formula	space group	functional	remark	result	experiment
BaTi2O4	P-1, No. 2	r2SCAN+U	-	maximum on-site magnetic moment 0.65 Bohr magnetons; net magnetization 0.00 T; energy gain of the FM state over the most stable alternative spin configuration -18 meV per magnetic atom	-
Re2FePd	P-6m2, No. 187	r2SCAN	-	maximum on-site magnetic moment 2.62 Bohr magnetons; net magnetization 0.00 T; absolute value of the spin polarization at E_F 0.00 %; energy gain of the FM state over the most stable alternative spin configuration -169 meV per magnetic atom	-
FeScSe3	P21/m, No. 11	r2SCAN+rVV10	-	maximum on-site magnetic moment 3.36 Bohr magnetons; net magnetization 0.00 T; energy gain of the FM state over the most stable alternative spin configuration -350 meV per magnetic atom	-
ZnFeAl2Te6	P1, No. 1	r2SCAN+rVV10	the magnetic order is undecided	maximum on-site magnetic moment 3.36 Bohr magnetons; net magnetization 0.04 T; absolute value of the spin polarization at E_F 15 %; energy gain of the FM state over the most stable alternative spin configuration -9 meV per magnetic atom	-
NbO2	Pbca	r2SCAN	the magnetic order is undecided	maximum on-site magnetic moment 0.44 Bohr magnetons; net magnetization 0.00 T; absolute value of the spin polarization at E_F 0.00 %; energy gain of the FM state over the most stable alternative spin configuration -1.1 meV per magnetic atom	-
CuMnFeO4	P4122, No. 91	PBE0	-	maximum on-site magnetic moment 3.80 Bohr magnetons; net magnetization 0.00 T; energy gain of the FM state over the most stable alternative spin configuration -126 meV per magnetic atom	-
Cu2GeO4	I41/a, No. 88	r2SCAN+U+rVV10	-	maximum on-site magnetic moment 0.69 Bohr magnetons; net magnetization 0.00 T; energy gain of the FM state over the most stable alternative spin configuration -30 meV per magnetic atom	Cu2GeO4 (I41/amd): ordered moment = 0.89 μB (for Cu, roughly, at 2 K, by neutron diffraction, on a powder)
FeCoGe2	P6/mmm, No. 191	r2SCAN	-	maximum on-site magnetic moment 2.25 Bohr magnetons; net magnetization 0.41 T; absolute value of the spin polarization at E_F 2 %; energy gain of the FM state over the most stable alternative spin configuration 19 meV per magnetic atom	-
FePdSb4	P2/m, No. 10	r2SCAN+rVV10	-	maximum on-site magnetic moment 1.27 Bohr magnetons; net magnetization 0.00 T; absolute value of the spin polarization at E_F 0.00 %; energy gain of the FM state over the most stable alternative spin configuration -15 meV per magnetic atom	-
Sr7Al2Cr2Ti4Si2O17	I4/mmm	r2SCAN	the magnetic order is undecided	maximum on-site magnetic moment 2.95 Bohr magnetons; net magnetization 0.16 T; absolute value of the spin polarization at E_F 92 %; energy gain of the FM state over the most stable alternative spin configuration 0.0 meV per magnetic atom	-
Zn2Ga3MoO8	P4322, No. 95	r2SCAN	-	maximum on-site magnetic moment 1.23 Bohr magnetons; net magnetization 0.00 T	-
TiNbCrMnNi	Cm, No. 8	r2SCAN	-	maximum on-site magnetic moment 3.12 Bohr magnetons; net magnetization 0.32 T; absolute value of the spin polarization at E_F 8 %	-
Bh CoPt	P-6m2	r2SCAN	-	maximum on-site magnetic moment 2.15 Bohr magnetons; net magnetization 1.03 T; absolute value of the spin polarization at E_F 64 %; energy gain of the FM state over the most stable alternative spin configuration 172 meV per magnetic atom	CoPt (CuAuI type, P4/mmm): ordered moment = 1.6 μB (for Co, atomically ordered); CoPt (L1_0, P4/mmm): saturation magnetisation = 1.01 T (298 K)
Sc3Se5	C2/m, No. 12	r2SCAN+rVV10	-	maximum on-site magnetic moment 0.36 Bohr magnetons; net magnetization 0.00 T; energy gain of the FM state over the most stable alternative spin configuration -2 meV per magnetic atom	-
BaCoN	Pbcm, No. 57	r2SCAN	-	maximum on-site magnetic moment 1.42 Bohr magnetons; net magnetization 0.00 T; energy gain of the FM state over the most stable alternative spin configuration -203.5 meV per magnetic atom	-
MnTiTe2	P63/mmc, No. 194	r2SCAN+rVV10	-	maximum on-site magnetic moment 4.30 Bohr magnetons; net magnetization 0.00 T; energy gain of the FM state over the most stable alternative spin configuration -71.9 meV per magnetic atom	-
Sr2AlRu2VO10	C2, No. 5	r2SCAN	-	maximum on-site magnetic moment 0.83 Bohr magnetons; net magnetization 0.00 T; energy gain of the FM state over the most stable alternative spin configuration -160 meV per magnetic atom	-
Cu2TiO3(SeO3)	P-1, No. 2	r2SCAN+rVV10	-	maximum on-site magnetic moment 0.65 Bohr magnetons; net magnetization 0.00 T; energy gain of the FM state over the most stable alternative spin configuration -6 meV per magnetic atom	-
FeIn2Te4	P-3m1, No. 164	r2SCAN+rVV10	-	maximum on-site magnetic moment 3.39 Bohr magnetons; net magnetization 0.00 T; energy gain of the FM state over the most stable alternative spin configuration -59 meV per magnetic atom	-
PdInF5	C2/c, No. 15	r2SCAN	-	maximum on-site magnetic moment 1.40 Bohr magnetons; net magnetization 0.00 T; energy gain of the FM state over the most stable alternative spin configuration -25 meV per magnetic atom	-
CrNbSe4	P3m1, No. 156	r2SCAN+rVV10	the magnetic order is undecided	maximum on-site magnetic moment 2.67 Bohr magnetons; net magnetization 0.00 T; absolute value of the spin polarization at E_F 0.00 %; energy gain of the FM state over the most stable alternative spin configuration 0.0 meV per magnetic atom	-
Mg2FeO2(BO3)	Pbam	r2SCAN+U	-	maximum on-site magnetic moment 3.98 Bohr magnetons; net magnetization 0.00 T; energy gain of the FM state over the most stable alternative spin configuration -8 meV per magnetic atom	-
LiNbMnAl	F-43m, No. 216	r2SCAN	-	maximum on-site magnetic moment 3.02 Bohr magnetons; net magnetization 0.40 T; absolute value of the spin polarization at E_F 100 %; energy gain of the FM state over the most stable alternative spin configuration 195 meV per magnetic atom	-
FeGeS2	P21/m, No. 11	r2SCAN+rVV10	-	maximum on-site magnetic moment 2.98 Bohr magnetons; net magnetization 0.00 T; energy gain of the FM state over the most stable alternative spin configuration -100 meV per magnetic atom	-